FrRb2TaTe4 (space group #121) / PBEsol / hole eff. mass (directional harmonic avg.): 0.809 m_e / elastic stiffness constant C11: 25.74 GPa / elastic stiffness constant C12: 4.25 GPa / elastic stiffness constant C13: 3.99 GPa / elastic stiffness constant C33: 26.73 GPa
BeSnSb2 (space group #122), (110)-oriented surface, 19.2 Å thin film / v2-sregTM / conduction band minimum below the vacuum level: 4.56 eV
Li2FeBr4 (space group #65), Cr substitutional on Fe (Cr_Fe), 1 of 4 replaced / r2SCAN / substitutional energy: -0.77 eV
M-YTaO4 (space group C2/c), H substituting for O (3-fold site), 1 in 16 / PBEsol / calculated width of the largest electronic gap close to EF: 3.528 eV / calculated HOMO-LUMO energy gap ΔEHL: 0.202 eV [experiment: undoped YTaO4 (C2/c): optical gap 5.0 eV (single crystal, absorption edge from Tauc plots of polarized transmittance)]
WV2O6 (space group P42/mnm) / BLYP / total spin magnetic moment of the cell: 7.937 μ_B / largest on-site spin moment: 1.691 μ_B [experiment: ordered moment 0.9 μB (for V, neutron powder diffraction)]
ZrSn4S4Se6 (space group P3m1), Sb substituting for Se (site 4 of 6), 1 in 18 / HSE06+D3(BJ) / calculated HOMO-LUMO energy gap ΔEHL: 0.000 eV
TiSn3S8 (space group #10), two-dimensional structure, 2 layers thick / rev-vdW-DF2 / hole eff. mass (directional harmonic avg.): 0.352 m_e
MgZn2N2 (space group #164), (10-11)-oriented surface, 10.2 Å thin film / HSE06 / γ_surf: 1.01 J/m²
14H polytype of lead iodide, two-dimensional structure, thickness 1 layer / TASK / calculated lowest direct band-gap energy E_dir: 4.302 eV [experiment: PbI2 (R-3m): band gap 2.8 eV (film, 2 layers, scanning tunnelling spectroscopy)]
Hf5ZrRuS (space group #1) / PBEsol / cell volume per atom: 19.8 Å³/atom
Nb3MoS7Se (space group #160) / GAM / DOS within ~0.4 eV of EF: 0.569 states/eV per atom
CaAs2 (space group #11) / SevenNet-0 (machine-learned potential) (remark: doubtful: it relaxed to a cell whose proportions differ from the given one's by over 8%) / ΔEf: -0.75 eV/atom